Computed values

Q: What does r2SCAN give for Al₂Zn₄AgLiO₈ (Pc)?
A: The density is 5.00 g/cm³, the energy above competing phases is 48 meV/atom and the cohesive energy is 4.57 eV/atom.

Q: What does r2SCAN give for Ra4CuAsS3 (P4/nmm)?
A: The density is 6.31 g/cm³, the energy above competing phases is 61 meV/atom, the cohesive energy is 4.10 eV/atom and the states at Fermi level is 0.11 per eV per atom.

Task: estimate the r2SCAN result for Pt₆Ca₉H (R3̄).
Answer: density 6.89 g/cm³, cohesive energy 4.34 eV/atom and states at Fermi level 0.364 per eV per atom

Task: estimate the r2SCAN result for Mn₂Cr₂SiB₄ (Immm).
Answer: density 6.11 g/cm³, energy above competing phases 22 meV/atom, cohesive energy 5.15 eV/atom and states at Fermi level 0.25 per eV per atom

Task: estimate the r2SCAN result for Bi₂Hf₄₆O₉₆ (Imm2).
Answer: density 10.41 g/cm³, energy above competing phases 64 meV/atom and cohesive energy 7.58 eV/atom

Q: What does r2SCAN give for GaScO₃ (C2/m)?
A: The density is 4.59 g/cm³, the energy above competing phases is 0 meV/atom and the cohesive energy is 6.05 eV/atom.

Task: estimate the r2SCAN result for Sn₁₆Au₄Pd₁₁Os (C2/m).
Answer: density 10.17 g/cm³, energy above competing phases 36 meV/atom, cohesive energy 4.07 eV/atom and states at Fermi level 0.38 per eV per atom

Q: What does r2SCAN give for Ir8Zn4GaSi3 (P4/mmm)?
A: The density is 15.25 g/cm³, the energy above competing phases is 39 meV/atom, the cohesive energy is 5.45 eV/atom and the states at Fermi level is 0.21 per eV per atom.

Q: What does r2SCAN give for Mg9S8Cl14 (P-1)?
A: The density is 1.99 g/cm³, the energy above competing phases is 70 meV/atom and the cohesive energy is 3.46 eV/atom.

Q: What does r2SCAN give for GaAcO₃ (R3̄c)?
A: The density is 9.30 g/cm³, the energy above competing phases is -46 meV/atom and the cohesive energy is 5.94 eV/atom.

Q: What does r2SCAN give for hexagonal Y₂O₃ (P3̄m1)?
A: The density is 5.54 g/cm³, the energy above competing phases is 55 meV/atom and the cohesive energy is 7.17 eV/atom.
Measurements on Y2O3 (Ia-3) find a density of 5.01 g/cm³ (theoretical density) and a cohesive energy of 7.21 eV per atom (with the zero-point motion left in, extrapolated to 0 K, from enthalpies of formation and atomisation).

Q: What does r2SCAN+rVV10 give for Sc₁₄Cs₄S₂₁ (C2/m)?
A: The density is 3.23 g/cm³, the energy above competing phases is 22 meV/atom, the cohesive energy is 5.39 eV/atom and the states at Fermi level is 0.27 per eV per atom.